{"formula": "La₂Rh₂Ir₅", "sg": "R3̄m, no. 166", "xc": "r²SCAN", "permittivity at 633 nm (ε1)": -9.9, "permittivity at 633 nm (ε2)": 34}
{"formula": "BaCeAgSe3", "sg": "Cmcm", "xc": "r2SCAN+rVV10", "electron effective mass [electron masses]": 1.30}
{"formula": "Rh₃PdSi₂", "sg": "Pmc2₁, no. 26", "xc": "r²SCAN", "mean Bader basin volume (Rh) [Å³]": 15.6, "mean Bader basin volume (Pd) [Å³]": 15.2, "mean Bader basin volume (Si) [Å³]": 9.4}
{"formula": "BaTa₂V₂O₁₁", "sg": "R3̄m, no. 166", "experiment": "band gap 2.36 eV (powder, UV-vis diffuse reflectance)", "xc": "r2SCAN+SOC", "r2SCAN gap with the coupling [eV]": 2.97}